{"formula": "orthorhombic VCr3B2", "sg": "Fmm2, no. 42", "case": "uniaxial strain ε = +1.6% along [001]", "xc": "PET-OMat-S (machine-learned potential)", "remark": "without LO-TO splitting", "top zone-centre optical mode [cm^-1]": 639}
{"formula": "Sr2LuAsO6", "sg": "C2/m", "xc": "AM05", "formation energy from the elements [eV atom⁻¹]": -2.73}
{"formula": "orthorhombic TaPSe", "sg": "Immm, no. 71", "xc": "optB88-vdW", "lowest zone-center optical phonon frequency (negative if imaginary) [cm^-1]": 94.48}
{"formula": "orthorhombic WPd2", "sg": "Immm, no. 71", "case": "biaxially strained by +2% in the (001) plane", "xc": "DFT-HSE06", "electronic density of states near the Fermi level (within about 0.2 eV) [states/eV per atom]": 0.426, "Fermi-surface average of vF [10⁵ m/s]": 6.662, "E_strained − E_unstrained [meV per atom]": 18.54, "mean biaxial stress (tension positive) [GPa]": 9.725}
{"formula": "Ba2Ir2Zn", "sg": "R-3m", "xc": "DFT-PBEsol", "lowest zone-center optical phonon frequency (negative if imaginary) [cm^-1]": 20.80}
{"formula": "Al5P3As2", "sg": "R3m", "xc": "BEEF-vdW", "hole eff. mass (directional harmonic avg.) [mₑ]": 0.365}
{"formula": "tetragonal CuScS2", "sg": "I-42d, no. 122", "xc": "r2SCAN+D3(BJ)-ATM", "calculated Eg (direct) [eV]": 1.507, "experiment": "CuScS2 (P3m1): smallest direct gap = 2.3 eV (optical absorption)"}
{"formula": "W", "sg": "Im-3m", "case": "+1.5% uniaxial strain along [110]", "xc": "OFR2", "volume per atom [A^3/atom]": 15.9, "experiment": "unstrained W (Im-3m): volume = 15.85 Å³/atom (diffraction)"}